{"formula": "orthorhombic Ti6Co5Pd", "sg": "Immm", "xc": "MACE-MPA-0 (machine-learned potential)", "average volume per atom [Å³/atom]": 13.7}
{"formula": "GeF4", "sg": "I-43m", "xc": "mBJ", "median optical transition energy [eV]": 17.65}
{"formula": "orthorhombic UAu2", "sg": "Cmcm", "xc": "HSE", "calculated Eg [eV]": 0.00}
{"formula": "tetragonal MgPd5Ag2", "sg": "I4/mmm", "xc": "MS1", "formation energy [eV atom⁻¹]": -0.26}
{"formula": "tetragonal Hf2MoPb", "sg": "P4/mmm", "xc": "OFR2", "average volume per atom [Å³/atom]": 19.9}
{"formula": "cubic Zr3Ru", "sg": "Pm-3n", "xc": "r²SCAN", "average volume per atom [Å³/atom]": 19.8}
{"formula": "hexagonal RhRu6Pt", "sg": "P-6m2", "case": "in the unit cell of RhCo6Pt", "xc": "HSE", "near-Fermi-level density of states (DOS, window half-width ≈ 0.2 eV) [states/eV per atom]": 0.614}
{"formula": "rhombohedral TiScBr6", "sg": "R-3", "xc": "GGA-PBEsol", "near-Fermi-level density of states (DOS, window half-width ≈ 0.2 eV) [states/eV per atom]": 0.693, "spin polarization near EF [%]": 99.97, "polycrystalline shear modulus in the Voigt-Reuss-Hill approximation [GPa]": 21.17, "Young's modulus (Voigt–Reuss–Hill average) [GPa]": 49.88, "elastic stiffness c11 [GPa]": 47.69, "elastic stiffness c12 [GPa]": 4.93}
{"formula": "rhombohedral MoCo3Si4", "sg": "R3", "case": "under biaxial strain of +3% in the (10-10) plane, other dimensions fixed", "xc": "r²SCAN", "average nearest-neighbor distance ⟨dNN⟩ [Å]": 2.326, "shortest Mo–X distance (X in the first shell) [Å]": 2.426, "first-shell Mo bond distance (max.) [Å]": 2.906}
{"formula": "triclinic C20H17N3O3", "sg": "P1", "case": "under 0.5 GPa", "xc": "MACE-MPA-0+D3(BJ) (machine-learned potential)", "average volume per atom [Å³/atom]": 9.8, "experimental value": "C20H17N3O3 (P1) at ambient pressure: volume = 10.45 Å³/atom (293 K, diffraction)"}
{"formula": "Fe2PdPtTe8", "sg": "C2/m", "xc": "DFT-LDA", "near-Fermi-level density of states (DOS, window half-width ≈ 0.4 eV) [states/eV per atom]": 0.751, "spin polarization near EF [%]": -28.24, "maximum local spin moment [Bohr magnetons]": 0.668}
{"formula": "In2Cu2BiSb", "sg": "P-4m2", "case": "at 4 GPa", "xc": "r²SCAN", "remark": "doubtful: the k-mesh, or the interpolation on it, may be too coarse", "near-Fermi-level density of states (DOS, window half-width ≈ 0.2 eV) [states/eV per atom]": 0.445}
{"formula": "rhombohedral V5C4N", "sg": "R-3m", "case": "in the unit cell of Nb5C4N", "xc": "r²SCAN", "remark": "doubtful", "net magnetization [Bohr magnetons per atom]": 0.21}
{"formula": "triclinic CuAgAl2Te4", "sg": "P1", "case": "(001) biaxial strain, ε = +2%", "xc": "HSE", "average volume per atom [Å³/atom]": 30.1}
{"formula": "monoclinic Ti2HfMoC4", "sg": "C2/m", "xc": "optB88-vdW", "remark": "doubtful: it includes the strain energy of another functional's geometry", "formation energy [eV atom⁻¹]": -0.77}
{"formula": "tetragonal La2RhIn8", "sg": "P4/mmm", "case": "shear strain of +2.25% between the [001] and [110] directions", "xc": "GGA-PBEsol", "calculated Eg [eV]": 0.00}